Q: What does PBEsol give for CdIn₂Te₂ (No. 11)?
A: The formation energy is -0.2 eV atom⁻¹.

Task: estimate the r2SCAN result for MgHgZn4Te6 (P3m1).
Answer: formation energy -0.6 eV atom⁻¹

Q: What does HSE06 give for Cu₂Lu₂PbS₆Sr (No. 38) (ε_[100] = +0.75%, uniaxial)?
A: The lattice parameter a is 10.13 Å, the b-axis length is 3.894 Å, the c lattice constant is 12.95 Å, the density is 6.268 g/cm³, the average distance from each atom to its closest neighbor is 2.505 Å and the d_min(Sr–first shell) is 2.973 Å.

Q: What does r2SCAN give for Au₃Mn (No. 139) (remark: not the ground state)?
A: The net magnetization is 1.1 μ_B/atom.

Q: What does r2SCAN+D3(BJ) give for COTe (No. 160) (2 GPa)?
A: The calculated energy band gap is 2.5 eV.

Q: What does mBEEF give for CaCl₄I₂RbV (No. 5) (in the ferromagnetic phase)?
A: The calculated energy band gap is 1.0 eV.

Task: estimate the r2SCAN result for In7GaSb8 (P-4m2) (-1.6% uniaxial strain along [110]).
Answer: energy relative to the unstrained structure 1.007 meV atom⁻¹ and σ (uniaxial, tension positive) -0.608 GPa

Q: What does GLLB-SC give for GeSi₇ (No. 8) ((010) biaxial strain, ε = +0.8%)?
A: The calculated energy band gap is 0.9 eV.

Task: estimate the HSE06 result for InNZr₃ (No. 221) (ε_[001] = -2%, uniaxial).
Answer: calculated energy band gap 0.0 eV

Q: What does MACE-MPA-0 (machine-learned potential) give for Al₃As₄In₃P₂ (No. 156)?
A: The formation energy is -0.3 eV atom⁻¹.

Q: What does PET-OMAD-S (machine-learned potential) give for Pb₃Se₄Sn₃Te₂ (No. 12) (remark: without LO-TO splitting)?
A: The highest phonon wavenumber at q = 0 (without LO–TO splitting) is 136 cm-1.

Task: estimate the HSE06 result for SrSi4O9 (P-6c2) (on the lattice of BaSi4O9).
Answer: calculated energy band gap 6.0 eV

Q: What does HSE06 give for trirutile zinc tantalate?
A: The optical absorption threshold at 10 per micron is 4.938 eV, the reflectivity R(λ = 589 nm) is 14.33 %, the RI at 589 nm is 2.218, the imaginary refractive index (589 nm) is 0.000, the RI at 193 nm is 2.559 and the imaginary refractive index (193 nm) is 1.403.

Q: What does LAK give for TiO₂ (titania) (No. 194) (8 GPa)?
A: The mean atomic volume is 23 Å3/atom.
When TiO2 (P42/mnm) at ambient pressure is measured, the volume is 10.40 Å³/atom (diffraction).

Q: What does HSE06 give for Zn2Si2PSb2As (P1) (P1 order with 67% unlike pairs)?
A: The mean atomic volume is 24 Å3/atom.

Q: What does PBEsol+D3(BJ) give for CuKMgS₂ (No. 13)?
A: The harmonic mean of the directional hole effective masses is 1.375 m_e.

Task: estimate the r2SCAN result for MoO₃ (molybdic oxide) (No. 191).
Answer: formation energy -1.7 eV atom⁻¹
When MoO3 (molybdite, Pnma) is measured, the formation enthalpy is -745.2 kJ/mol (298 K).

Task: estimate the HSE06+D3 result for Ga₂InSe₂Te (No. 156) (1 GPa).
Answer: (V − V_0)/V_0 -4.576 %

Task: estimate the PBEsol result for GaTaO4 (Imm2).
Answer: mean atomic volume 11 Å3/atom

Q: What does rVV10 give for C22H12S2 (P1)?
A: The lattice parameter a is 6.017 Å, the b-axis length is 7.606 Å, the c lattice constant is 16.25 Å, the density is 1.532 g/cm³ and the average distance from each atom to its closest neighbor is 1.212 Å.
Experimentally, it has a = 6.185, b = 7.534, c = 16.2 Å (single crystal, 93 K, single-crystal diffraction, on the paper's own axes).

Task: estimate the r2SCAN result for Au₃FeTi₄ (No. 123) ((110) biaxial strain, ε = -1.5%).
Answer: mean atomic volume 16 Å3/atom

Task: estimate the r2SCAN result for N₂O₅Zr₄ (No. 108).
Answer: formation energy -3.1 eV atom⁻¹

Task: estimate the evGW0@PBEsol result for AsCuLiRb (No. 11) ((001) biaxial strain, ε = +3%).
Answer: calculated minimum direct band gap 1.414 eV

Q: What does PET-OMAD-S (machine-learned potential) give for RhSn₄ (No. 152) (1 GPa)?
A: The mean atomic volume is 22 Å3/atom.